Computed values

[r2SCAN+rVV10] ordered In0.5Ga0.5As in Pca21, (010) face: VBM depth below vacuum = 5.21 eV
[r²SCAN] YHf6N9 in R-3, (0001) surface: VBM depth below vacuum = 3.25 eV
[r²SCAN] SbAs3O9 in P21/c, (011) face: VBM depth below vacuum = 8.08 eV
[r²SCAN] ScBO3 in C2/c, (30-1) surface: VBM depth below vacuum = 6.90 eV
[r2SCAN+rVV10] CdF2·2H2O in I-4m2, (100) face: VBM depth below vacuum = 8.15 eV
[r²SCAN] LuSeI in Pmmn, (001) face: VBM depth below vacuum = 6.43 eV
[r2SCAN+rVV10] Pm2Cd3F12 in P-3, (0001) face (remark: 4f levels left out): VBM depth below vacuum = 9.24 eV
[GGA-PBEsol] ordered inverse spinel dimagnesium titanate, (110) face: VBM depth below vacuum = 6.03 eV
[r2SCAN+rVV10] manganese monotelluride in F-43m, (110) face: VBM depth below vacuum = 5.81 eV; vs lab value: MnTe (P63mc): ionisation energy = 5 eV (film, UPS work function plus XPS valence-band maximum)
[r²SCAN] LuSiO2N in C2/c, (10-1) face: VBM depth below vacuum = 6.60 eV
[r2SCAN+rVV10] Ba2Mg2Sb2Te in R-3m, (01-15) face: VBM depth below vacuum = 4.01 eV
[r²SCAN] sodium yttrium orthosilicate in Pnma, (010) face: VBM depth below vacuum = 5.72 eV
[r²SCAN] Y2IrO6 in P21/c, (10-2) face: VBM depth below vacuum = 6.49 eV
[r2SCAN+rVV10] MgIn2SiP4 in Pc, (010) surface: VBM depth below vacuum = 5.42 eV
[r2SCAN+U] calcite-type iron(III) borate, (10-14) face: VBM depth below vacuum = 7.28 eV
[r²SCAN] Li4Ca3AlPN6 in P2/m, (20-1) face: VBM depth below vacuum = 3.01 eV
[r²SCAN] WSiO5 in P4/n, (001) face: VBM depth below vacuum = 8.70 eV
[r2SCAN+rVV10] AgZnInSe3 in Cm, (010) face: VBM depth below vacuum = 5.74 eV
[r²SCAN] SrPbSe2 in Fd-3m, (100) face: VBM depth below vacuum = 4.64 eV
[r2SCAN+rVV10] ThS2 in P63/mmc, (0001) surface: VBM depth below vacuum = 6.99 eV
[r2SCAN+rVV10] B5AsP4 in I-4, (120) surface: VBM depth below vacuum = 5.70 eV
[r2SCAN+rVV10] NaAgSc2O4 in P-3m1, (01-12) face: VBM depth below vacuum = 4.85 eV
[r²SCAN] ZnTaReON3 in P-4m2, (110) face: VBM depth below vacuum = 3.93 eV
[r2SCAN+U+rVV10] La10Cu7O22 in Cmmm, (010) face: VBM depth below vacuum = 5.78 eV